First-principles data

## zirconium oxide (P42/nmc), biaxially strained by -4.5% in the (100) plane
mBJ results
calculated band gap E_g: 4.76 eV
measured: unstrained ZrO2 (tetragonal, P42/nmc): band gap = 5.8 eV

## rubidium auride (Pm-3m), -4.5% equibiaxial strain in (001), other strain components zero
PBE0 results
calculated band gap E_g: 0.00 eV

## cubic rhenium(VI) oxide, biaxially strained by +1.5% in the (110) plane
PW91 results
calculated band gap E_g: 0.00 eV
measured: unstrained ReO3 (Pm-3m): band gap = 0 eV (metallic, no gap)

## MgLiSn (F-43m)
PBEsol results
calculated band gap E_g: 0.00 eV

## 4H-SiC (P63mc), started as P63mc (form 1)
r2SCAN results
calculated band gap E_g: 2.60 eV
measured: band gap = 3.23 eV (4H, indirect)

## Nb2CAs MAX phase (P63/mmc), biaxially strained by +1.5% in the (0001) plane
PBEsol results
calculated band gap E_g: 0.00 eV
measured: unstrained Nb2CAs (P63/mmc): band gap = 0 eV (a metal, no gap)

## Fe3CoNi8 (P2/m), +3% biaxial strain in the (010) plane
LDA results
calculated band gap E_g: 0.00 eV

## zirconium orthosilicate (I-4m2)
PBEsol results
calculated band gap E_g: 3.29 eV
measured: ZrSiO4 (phase not stated): band gap = 6.5 eV

## W2ZrN3 (P3m1), with the lattice vectors of W2MoN3
rVV10+SOC results
calculated band gap E_g: 0.00 eV

## In6GaAs7 (R3m)
LAK results
remark: doubtful: the gap is so narrow that the bands may be crossed or inverted
calculated band gap E_g: 0.14 eV

## L12 lanthanum tristannide (Pm-3m), [001] axis strained by +2.25%, remaining dimensions unchanged
r2SCAN results
calculated band gap E_g: 0.00 eV
measured: unstrained LaSn3 (Pm-3m): band gap = 0 eV (a metal, no gap)

## lutecium (P63/mmc), biaxially strained by +2% in the (0001) plane
r2SCAN results
calculated band gap E_g: 0.00 eV
measured: unstrained Lu (P63/mmc): band gap = 0 eV (a metal, no gap)